Q: What does HSE06 give for HfB2O5 (#152)?
A: The computed least direct gap is 5.70 eV.

Task: estimate the r2SCAN result for Ta48Ge15Sb (#1).
Answer: shear modulus 70 GPa and Young's modulus 188 GPa

Q: What does r2SCAN give for AgAuAl2O4 (P-6m2)?
A: The formation energy is -2.13 eV per atom.

When CaGe2O5 (P1) is measured, the volume is 11.28 Å³/atom (diffraction).
Task: estimate the r2SCANh result for CaGe2O5 (Pbam).
Answer: volume 10.8 Å³ per atom

Task: estimate the r2SCAN result for Pd17Se2 (#38).
Answer: volume 16.2 Å³ per atom

Task: estimate the r2SCAN+rVV10 result for the NbSbO5(100) surface (#9) (remark: may be polar).
Answer: surface energy 1.45 J/m²

Q: What does r2SCAN give for IrCu (P4/nmm)?
A: The volume is 12.9 Å³ per atom.

Q: What does HSE06 give for GaAl3O6 (Cm)?
A: The formation energy is -2.84 eV per atom.

Q: What does HSE06 give for CaBiZnVO6 (#11)?
A: The computed least direct gap is 4.43 eV.

Task: estimate the r2SCAN result for the Cs2ZnSi4(001) surface (#70).
Answer: surface energy 0.13 J/m²

Task: estimate the r2SCAN result for Ba8Zr5W2O24 (#65).
Answer: formation energy -3.31 eV per atom

Q: What does r2SCAN give for Sc2IF5 (#127)?
A: The computed least direct gap is 2.70 eV.

Q: What does RPBE give for the MgPt5Si(112) surface (#123)?
A: The adsorption energy of O by RPBE is 0.56 eV, the adsorption energy of CO by RPBE is -1.68 eV and the adsorption energy of O less that of CO by RPBE is 2.23 eV.

Q: What does r2SCAN+rVV10 give for Sc5Se6S2 (#212)?
A: The net magnetic moment is 0.00 μB per atom.

Q: What does r2SCAN give for the RbLuO2(10-11) surface (#166)?
A: The surface energy is 0.78 J/m².

Q: What does r2SCAN give for Sc2TiO5 (#14)?
A: The formation energy is -3.68 eV per atom.